crystal; symmetry; theory; remark; result; experiment
triclinic BOS; No. 1; r2SCAN+rVV10; -; "rate of change of the band gap with pressure -329 meV/GPa; calculated ∂Eg/∂(ln V) 5.02 eV; calculated logarithmic volume derivative of the minimum direct bandgap -0.37 eV; bulk modulus (K) 15.3 GPa"; -
orthorhombic LaCrO3; No. 74; r2SCAN+U; -; "rate of change of the band gap with pressure 3.4 meV/GPa; calculated ∂Eg/∂(ln V) -0.65 eV; calculated logarithmic volume derivative of the minimum direct bandgap -1.08 eV; logarithmic volume derivative of the magnetic moment 0.24; bulk modulus (K) 190 GPa"; LaCrO3 (Pnma): bulk modulus = 188 GPa (high-pressure neutron powder diffraction at room temperature)
Na2TiGeO5; P4/nmm; r2SCAN; -; "rate of change of the band gap with pressure 25.5 meV/GPa; calculated ∂Eg/∂(ln V) -2.31 eV; calculated logarithmic volume derivative of the minimum direct bandgap -2.31 eV; bulk modulus (K) 90.6 GPa"; -
LiInI4; P21/c; r2SCAN+rVV10; -; "rate of change of the band gap with pressure -138 meV/GPa; calculated ∂Eg/∂(ln V) 1.60 eV; calculated logarithmic volume derivative of the minimum direct bandgap 1.60 eV; bulk modulus (K) 11.6 GPa"; -
orthorhombic La3NbO7; No. 63; r2SCAN; -; "rate of change of the band gap with pressure -10.2 meV/GPa; calculated ∂Eg/∂(ln V) 1.27 eV; calculated logarithmic volume derivative of the minimum direct bandgap 1.55 eV; bulk modulus (K) 124 GPa"; -
double perovskite Ba2ErNbO6; -; r2SCAN; 4f levels left out; "rate of change of the band gap with pressure 15.6 meV/GPa; calculated ∂Eg/∂(ln V) -2.40 eV; calculated logarithmic volume derivative of the minimum direct bandgap -2.40 eV; bulk modulus (K) 154 GPa"; -
monoclinic CuAuF6; No. 14; r2SCAN; -; "rate of change of the band gap with pressure 53.4 meV/GPa; calculated ∂Eg/∂(ln V) -1.38 eV; calculated logarithmic volume derivative of the minimum direct bandgap -0.36 eV; logarithmic volume derivative of the magnetic moment -1.07; bulk modulus (K) 25.9 GPa"; -
rhombohedral K2Sn(BO3)2; No. 166; r2SCAN; -; "rate of change of the band gap with pressure 42.4 meV/GPa; calculated ∂Eg/∂(ln V) -2.83 eV; calculated logarithmic volume derivative of the minimum direct bandgap -2.83 eV; bulk modulus (K) 66.7 GPa"; -
orthorhombic NH4PbI3; No. 62; r2SCAN+rVV10; -; "rate of change of the band gap with pressure -73.8 meV/GPa; calculated ∂Eg/∂(ln V) 1.16 eV; calculated logarithmic volume derivative of the minimum direct bandgap 0.58 eV; bulk modulus (K) 15.7 GPa"; -
VF3·2H2O; P21/c; r2SCAN+U+rVV10; -; "rate of change of the band gap with pressure -12.2 meV/GPa; calculated ∂Eg/∂(ln V) 0.35 eV; calculated logarithmic volume derivative of the minimum direct bandgap 0.49 eV; logarithmic volume derivative of the magnetic moment 0.01; bulk modulus (K) 29.0 GPa"; -
Ag3TaSe3S; R3m; r2SCAN+rVV10; -; "rate of change of the band gap with pressure 33.4 meV/GPa; calculated ∂Eg/∂(ln V) -0.81 eV; calculated logarithmic volume derivative of the minimum direct bandgap 0.77 eV; bulk modulus (K) 24.2 GPa"; -
monoclinic Sr2Sb2O2Te3; No. 12; r2SCAN+rVV10; -; "rate of change of the band gap with pressure -98.4 meV/GPa; calculated ∂Eg/∂(ln V) 3.58 eV; calculated logarithmic volume derivative of the minimum direct bandgap 1.45 eV; bulk modulus (K) 36.4 GPa"; -